Calculated properties

PBE+D3(BJ) predicts that ReTiS2Te2 [P-6m2, #187] has an atomic volume of 21.1 Å³/atom. DFT (r2SCAN) gives L12 SnPd3 [Pm-3m, #221] an atomic volume of 16.1 Å³/atom. As measured, SnPd3 (Pm-3m) has a volume of 15.71 Å³/atom (diffraction).